rhombohedral Fe3RuSi4 (R3, no. 146), +1% biaxial strain in (0001), no Poisson relaxation | PET-OMat-S (machine-learned potential) | min. optical phonon freq. at Γ (imag. as negative): 177.5 cm^-1
rhombohedral SnMgN2 (R3m, no. 160), in the unit cell of MgGeN2 | BLYP | min. optical phonon freq. at Γ (imag. as negative): 87.67 cm^-1
Na2CoPbO4 (C2/m) | PET-OMat-S (machine-learned potential) | min. optical phonon freq. at Γ (imag. as negative): 123.6 cm^-1
tetragonal VZrSr2O6 (P4/mmm, no. 123) | PET-OMat-S (machine-learned potential) | min. optical phonon freq. at Γ (imag. as negative): -85.33 cm^-1
orthorhombic Ni5PtFeMn (Pmmm, no. 47) | MACE-MPA-0 (machine-learned potential) | min. optical phonon freq. at Γ (imag. as negative): 115.0 cm^-1
cubic ReO3 (Pm-3m), +2% uniaxial strain along [001], other dimensions held | MACE-MPA-0 (machine-learned potential) | min. optical phonon freq. at Γ (imag. as negative): 147.8 cm^-1
orthorhombic PbGe7 (Pmm2, no. 25) | PBE | min. optical phonon freq. at Γ (imag. as negative): 40.55 cm^-1
cubic SiTi (Fm-3m, no. 225), -1% biaxial strain parallel to (001) | PBEsol | min. optical phonon freq. at Γ (imag. as negative): 402.9 cm^-1
trigonal Cu2Ir (P-3m1, no. 164) | PBEsol | min. optical phonon freq. at Γ (imag. as negative): 91.54 cm^-1
orthorhombic ZnCa2O3 (Immm, no. 71) | rigid-ion Morse (force field) | min. optical phonon freq. at Γ (imag. as negative): -146.5 cm^-1
monoclinic Al3Ga2InP6 (Cm, no. 8) | SevenNet-l3i5 (machine-learned potential) | min. optical phonon freq. at Γ (imag. as negative): 76.42 cm^-1
beta-quartz SiO2 | PBEsol | min. optical phonon freq. at Γ (imag. as negative): -66.78 cm^-1
HfSeTe, sheet, ε_biax = +1.5% in plane | PET-OMat-S (machine-learned potential) | min. optical phonon freq. at Γ (imag. as negative): 65.47 cm^-1
CdTe, -1% uniaxial deformation along [001] | PBE | min. optical phonon freq. at Γ (imag. as negative): 143.6 cm^-1
orthorhombic InCu2N (Cmcm, no. 63) | PET-MAD-S 1.6 (machine-learned potential) | min. optical phonon freq. at Γ (imag. as negative): -63.83 cm^-1
BiAs3Se2Te4, sheet | PBE | min. optical phonon freq. at Γ (imag. as negative): 32.80 cm^-1
CdHgSe2 (P3m1), -1.2% uniaxial strain along [1-100] | optB88-vdW | min. optical phonon freq. at Γ (imag. as negative): 24.27 cm^-1
BiSbSe2Te, sheet, ε_biax = +2.25% in plane | PET-OMat-S+D3(BJ) (machine-learned potential) | min. optical phonon freq. at Γ (imag. as negative): 46.87 cm^-1
cubic ZrCoLa2O6 (Fm-3m, no. 225) | MACE-MPA-0 (machine-learned potential) (remark: not the ground state) | min. optical phonon freq. at Γ (imag. as negative): -250.3 cm^-1
cubic ordered SrSe0.25S0.75 (Pm-3m, no. 221) | WC | min. optical phonon freq. at Γ (imag. as negative): 75.13 cm^-1
RhSb3 (Im-3) | PBE | min. optical phonon freq. at Γ (imag. as negative): 75.01 cm^-1
wurtzite AlAs | PBE | min. optical phonon freq. at Γ (imag. as negative): 70.86 cm^-1 | average ε_∞: 9.444 [expt.: AlAs (F-43m): electronic permittivity 8.16]
Ge2CO2 (I-4m2), +1% biaxial strain in the (001) plane, other dimensions held | SevenNet-l3i5+D3(BJ) (machine-learned potential) (remark: doubtful: it relaxed to a cell whose proportions differ from the given one's by over 8%) | min. optical phonon freq. at Γ (imag. as negative): 145.2 cm^-1
monoclinic Ta2YLuO8 (C2, no. 5) | SevenNet-l3i5 (machine-learned potential) | min. optical phonon freq. at Γ (imag. as negative): 96.22 cm^-1